1. CdMg₃O₄ [No. 47], ε_[100] = -0.75%, uniaxial: PET-MAD-S 1.6+D3(BJ) (machine-learned potential) atomic volume 10.2 Å^3/atom
2. GaB₃N₄ [No. 215]: HSE formation enthalpy -0.75 eV per atom
3. Fr2Na3Cl5 [C2/m]: HISS (remark: doubtful) mh* (harmonic average over directions) 3.572 m_0
4. ZrGa2-type Al₂Ti, biaxially strained by -1% in the (100) plane: HSE atomic volume 15.5 Å^3/atom; vs experimental value: unstrained Al2Ti (Cmmm): volume 16.09 Å³/atom (diffraction)